{"compound": "CoCu", "space_group": "C2/m, No. 12", "method": "PET-OMat-S (machine-learned potential)", "formation energy from the elements [eV per atom]": 0.17}
{"compound": "HfTiS4", "space_group": "Pc, No. 7", "method": "PBE", "volume per atom [Å³/atom]": 19.3}
{"compound": "orthorhombic palladium monogermanide", "system": "point defect Ge_i⁰, Ge-rich case, periodic cell with 32 atoms", "method": "PBEsol", "formation energy [eV]": 2.93}
{"compound": "Ti6BSi2", "space_group": "P-62m", "method": "PBE", "lattice constant a [Å]": 6.788, "unit-cell edge length c [Å]": 3.315, "observed": "a = 6.801, c = 3.338 Å (diffraction)"}